Formula	Symmetry	Case	experiment	Method	Remark	Result
Sm2RuOs3	P6_3/mmc, #194	-	-	r²SCAN	-	bulk modulus K 203 GPa
chalcopyrite CdSiP2 (102)	-	-	-	r²SCAN	-	surface energy 0.8 J/m²
NaBiS2	I4_1/amd, #141	-	-	r²SCAN	-	theoretical density 5.26 g/cc; cohesion energy 3.17 eV per atom
YMg16Al12	I-43m	-	-	r²SCAN	-	average volume per atom 20 Å3/atom
CuCr2Te4	Fd-3m	-	-	r²SCAN	-	formation enthalpy -0.4 eV per atom
Ca2Sb2O7	Imma, #74	-	bulk modulus 154.6 GPa (295 K, high-pressure X-ray diffraction to 9.23 GPa)	r2SCAN+rVV10	-	bulk modulus K 160 GPa
ZrCo4Al	F-43m, #216	-	-	r²SCAN	-	formation enthalpy -0.3 eV per atom
Lu11Y12HfO26(O2)11	P1, #1	-	-	r²SCAN	-	theoretical density 7.28 g/cc; energy above the lowest-energy combination of other phases 40 meV/atom; cohesion energy 6.54 eV per atom
Ag16Hg7FeSn8Se32	Cm, #8	-	-	r2SCAN+rVV10	-	theoretical density 6.32 g/cc; energy above the lowest-energy combination of other phases 19 meV/atom; cohesion energy 3.00 eV per atom
Bi3GeSe6	Cmc21	(201) surface	-	r2SCAN+rVV10	perhaps lowered by a distortion	surface energy 0.3 J/m²
Sc4Nb3Sb(PO4)8(SO4)4	P1, #1	-	-	r2SCANh	-	average volume per atom 14 Å3/atom
Gd3Al5O12 garnet	-	-	-	an estimate of Ce³⁺'s light (PBEsol ΔSCF and a learned potential's force constants, scaled to measurement)	-	estimated photon energy of 5d → 4f emission from trivalent cerium 2.35 eV
CuGa5Se8	P-42m, #111	-	-	r2SCANh	-	formation enthalpy -0.7 eV per atom
Hf2GaGe (011)	P2_1/m, #11	-	-	r²SCAN	-	surface energy 1.8 J/m²
BaCdSbF	P4/nmm, #129	-	-	r2SCAN+rVV10	-	bulk modulus K 46 GPa
Ca24Mg7SnO32	Fmmm	-	-	r2SCAN0	-	total magnetic moment per atom 0.0 μB/atom